At the DFT-PBEsol level, MgGeF6 (space group Fm-3m) (fixed MgTiF6 cell) shows a lowest optical phonon at the zone centre (negative if imaginary) of 44.89 cm⁻¹, a mean electronic relative permittivity of 1.948, a long-wavelength refractive index (mean over directions) of 1.396 and a birefringence (extraordinary less ordinary index) of 0.000.
At the DFT-r2SCAN level, ScZrW4 (space group F-43m) (-2.25% (111) biaxial strain, out-of-plane dimension fixed) (remark: without LO-TO splitting) shows a top optical phonon of 279 cm⁻¹.
At the r²SCAN+rVV10 level, SrNiTeO6 (space group P312) ((0001) plane strained biaxially by +3.6%) shows a volume of 14 Å³ per atom.
At the DFT-PBEsol level, RuIr3 (space group Pm-3m) shows a density of 20.31 g/cm³, a mean distance to the nearest neighbour of 2.696 Å, a lattice constant a of 3.812 Å and a mean distance from the Ru site to its 12 nearest neighbours of 2.696 Å.
Experimentally, MgZnO2 (alloy, P63mc) has a band gap of 4.5 eV (film). According to HSE06@PBE, MgZnO2 (space group P-6m2) (at 3 GPa) has a theoretical smallest direct gap of 3.933 eV.
Experimentally, Cd0.25Zn0.75O (alloy, P63mc) has a band gap of 2.46 eV (film, near-band-edge luminescence). At the DFT-HSE06 level, ordered Cd0.25Zn0.75O (space group P-43m) (fixed MgZn3O4 cell) shows a theoretical smallest direct gap of 2.018 eV.
According to HSEsol+SOC, LaIrSb (space group P63/mmc) has a theoretical band gap of 0.0 eV.
At the DFT-r2SCAN level, YSc2InN4 (space group I4/mmm) shows a mean electron mass of 0.36 electron masses.
According to DFT-PBEsol, GdY3Ir6Ga2 (space group R3m) has a net moment of 0.6 μB per atom.
According to LC-ωPBE, In5GaNP4As (space group R3) has a theoretical band gap of 5.5 eV.
According to vdW-DF3-opt1, BaBi2Se4 (space group R-3m) has a hole mass (harmonic mean over directions) of 0.303 m_e.
At the DFT-PBEsol level, MgZn3S2Se2 (space group R3m) shows a theoretical smallest direct gap of 1.535 eV.
According to PET-OMat-S (machine-learned potential), Cs2LaBiSe4 (space group P2/m) has a shear modulus (Hill average) of 17.58 GPa, a Young's modulus (Hill average) of 44.24 GPa, a Poisson's ratio (Hill average) of 0.258, a longitudinal speed of sound in a polycrystal of 3.170 km/s, a transverse speed of sound in a polycrystal of 1.810 km/s and an elastic Debye temperature of 181.4 K.
At the TM level, Pd4Au3Al (space group I4/mmm) shows a volume of 15 Å³ per atom.
According to DFT-PBEsol, InGaNAs (space group Pm) has a bulk modulus of 85 GPa.
According to DFT-PBEsol, Ba2CuN2 (space group I4/mmm) (remark: doubtful: two programs disagree under PBEsol) has a Drude plasma energy (along c) of 0.311 eV and a resistivity times mean free path, ρλ (along c) of 1629 10⁻¹⁶ Ω m².
According to DFT-r2SCAN, K2SICl3Br2 (space group Fmm2) has a density of 3.079 g/cm³, a mean distance to the nearest neighbour of 2.696 Å, a lattice constant a of 10.08 Å, a lattice constant b of 10.41 Å, a lattice constant c of 10.35 Å and a mean distance from the K site to its 12 nearest neighbours of 3.637 Å.
At the DFT-r2SCAN level, K2CdCl4 (space group C2/m) shows a volume of 27 Å³ per atom.
At the DFT-PBEsol level, In3AlNAs3 (space group Pmm2) (at 2 GPa) shows a density of states within about 0.2 eV of the Fermi level of 0.041 states/eV per atom.
According to PET-OMAD-S (machine-learned potential), LaCuGa2 (space group R-3m) has an energy of formation of -0.5 eV per atom.
According to DFT-PBEsol, Rb3OI (space group Pm-3m) has a hole mass (harmonic mean over directions) of 0.945 m_e, a shear modulus (Hill average) of 11.73 GPa, a Young's modulus (Hill average) of 28.98 GPa, an elastic constant C11 of 38.84 GPa and an elastic constant C12 of 7.97 GPa.
At the evGW0@r²SCAN level, YAuSe2 (space group R-3m) shows a theoretical smallest direct gap of 3.659 eV.
According to rVV10, MoN2F4 (space group P-1) (ε_[100] = -1.6%, uniaxial) (remark: doubtful: the gap is so narrow that the bands may be crossed or inverted) has a theoretical band gap of 0.1 eV.
At the PET-OMAD-S (machine-learned potential) level, RbLi2YCl6 (space group R-3) shows a lowest optical phonon at the zone centre (negative if imaginary) of 46.55 cm⁻¹.
At the DFT-r2SCAN level, Pb4CdS3Se2 (space group I4mm) ((110) plane strained biaxially by +0.75%) (remark: without LO-TO splitting) shows a top optical phonon of 219 cm⁻¹.
At the MS2 level, NaCaP (space group F-43m) (remark: doubtful) shows a hole mass (harmonic mean over directions) of 3.166 m_e.
Experimentally, unstrained GeBi4Te7 (P-3m1) has a band gap of 0.22 eV (0 K). According to M06, GeBi4Te7 (space group P-3m1) (-1% biaxial strain in the (0001) plane) has a theoretical band gap of 1.7 eV.
Experiment gives unstrained Ca2CuO3 (Immm) a band gap of 1.7 eV (electron spectroscopy). According to DFT-HSE06, Ca2CuO3 (space group Immm) (+1% biaxial strain in the (100) plane) has a theoretical band gap of 0.0 eV.
At the r²SCAN+D3(BJ) level, CrIrTe (space group Cmcm) ([010]–[001] shear strain: +3.6%) shows a density of states within about 0.2 eV of the Fermi level of 0.352 states/eV per atom, an energy relative to the unstrained cell of 2.526 meV/atom and a shear stress of 1.133 GPa.
According to r²SCAN+SOC, Ba2CuAl2 (space group R-3m) has a density of states within about 0.2 eV of the Fermi level of 0.847 states/eV per atom.
At the DFT-HSE06 level, AgInSn2 (space group P4/mmm) (remark: without LO-TO splitting) shows a top optical phonon of 104 cm⁻¹.
According to DFT-PBEsol, LaSn3P4 (space group Pm-3m) (remark: doubtful) has a density of states within about 0.4 eV of the Fermi level of 0.387 states/eV per atom.